Calculated properties

r²SCAN predicts that PtSnTe in P2$_{1}$3, No. 198 has a volume of 23.4 Å³/atom.
r2SCAN+rVV10 gives La$_{4}$AsP$_{3}$ in Pm$\bar{3}$m, No. 221 a volume of 28.1 Å³/atom.
optB86b-vdW predicts that Ca$_{2}$BrF$_{2}$ in P4mm, No. 99 has a volume of 20.4 Å³/atom.
r²SCAN gives LaRuIr2Si2 in Cmmm a volume of 16.7 Å³/atom.
r²SCAN gives LiTaF$_{6}$ in R$\bar{3}$, No. 148 a volume of 13.3 Å³/atom.
r²SCAN predicts that BaLaAgTe3 in Cmcm has a volume of 35.0 Å³/atom.
r2SCAN+rVV10 predicts that demicheleite-(I) (BiSI) has a volume of 30.9 Å³/atom. As measured, BiSI (Pnma) has a volume of 29.62 Å³/atom (diffraction).
rev-vdW-DF2 gives CaGa$_{2}$Se$_{2}$Br$_{2}$ in P3m1, No. 156 a volume of 27.8 Å³/atom.
r²SCAN gives TlAgS in Pnma, No. 62 a volume of 24.3 Å³/atom.
r²SCAN gives chalcopyrite BeSiAs$_{2}$ a volume of 18.9 Å³/atom.
r²SCAN gives NdCdOBr3 in P-3m1 a volume of 27.2 Å³/atom.
HSE06+D3 gives KZnSb in P4/nmm, No. 129 a volume of 26.7 Å³/atom. Experiment gives KZnSb (P63/mmc) a volume of 31.24 Å³/atom (diffraction).
r²SCAN predicts that CsGeAs3O6 in R3 has a volume of 22.9 Å³/atom.
r2SCAN+rVV10 predicts that Ba$_{2}$SrCl$_{6}$ in P$\bar{6}$2m, No. 189 has a volume of 27.3 Å³/atom.
HSE gives Li$_{7}$Ag$_{2}$As$_{3}$ in Imm2, No. 44 a volume of 15.0 Å³/atom.
r2SCAN+rVV10 predicts that Mg(ClO$_{2}$)$_{2}$ in C2/c, No. 15 has a volume of 14.1 Å³/atom.